compound	space group	case	functional	remark	result	measured
BaMnAsBi	I4/mmm, tetragonal	-	DFT (PBE)	-	V/N 29 Å^3/atom	-
Bi2LiKO6	R3, rhombohedral	constrained to the KLiNb2O6 lattice	DFT (PBEsol)	doubtful	m_h* (harmonic average over directions) 2.415 mₑ	-
Hf2PbCaO6	P4/mmm, tetragonal	-	DFT (PBEsol)	-	lattice constant a 4.082 angstrom; lattice parameter c 8.172 angstrom; ρ 8.540 g/cc; average nearest-neighbor distance ⟨d_NN⟩ 2.201 angstrom; min. NN distance for Pb 2.886 angstrom	-
Al4PAs3	P-43m, cubic	uniaxial strain ε = -1% along [001]	DFT (PBEsol)	doubtful	static dielectric constant 11	-
ScGaAl4N6	Cm	-	DFT-LDA	-	CBM effective mass 0.32 mₑ	-
ZrSe2	-	sheet, on the lattice of VSe2	r2SCAN meta-GGA	-	vacuum work function 5.3 eV	-
Al2SbBi	R3m, rhombohedral	-	DFT-LDA	-	V/N 30 Å^3/atom	-
silicon dioxide	Ima2, orthorhombic	(001) biaxial strain, ε_∥ = +1.6%, ε_⊥ = 0	GLLB-SC	-	CBM effective mass 0.66 mₑ	SiO2 (amorphous): electron mass = 0.5 m_e (film, tunnelling effective mass, thermally grown thin oxide, Fowler-Nordheim tunnelling)
NiPdGe2	Pmc21, orthorhombic	uniaxial strain ε = -1.5% along [010]	DFT (PBEsol)	-	N(E) within ~0.2 eV of E_F 0.251 states/eV per atom; strain-induced change in total energy 1.349 meV atom⁻¹; uniaxial stress (+ tensile, − compressive) -1.659 GPa	-
Ga6PAs5	P3m1, trigonal	(10-10) biaxial strain, ε_∥ = +2.4%, ε_⊥ = 0	r2SCAN meta-GGA	-	m_h* (harmonic average over directions) 0.117 mₑ; strain-induced change in total energy 13.70 meV atom⁻¹; avg. in-plane stress (+ = tension) 4.014 GPa	-
rock-salt sodium iodide	-	uniaxial [111] strain of -4.5%, laterally clamped	r2SCAN meta-GGA	doubtful: differences from other cells or methods may come from unequal k-meshes, smearings or other settings; without LO-TO splitting	highest phonon wavenumber at q = 0 (without LO–TO splitting) 130 cm-1	NaI (Fm-3m): highest zone-centre phonon = 115 cm⁻¹ (film, far-infrared transmission)
Na2Li3F5	I4/mmm	-3% biaxial strain in the (001) plane	DFT (PBEsol)	doubtful	m_h* (harmonic average over directions) 2.835 mₑ	-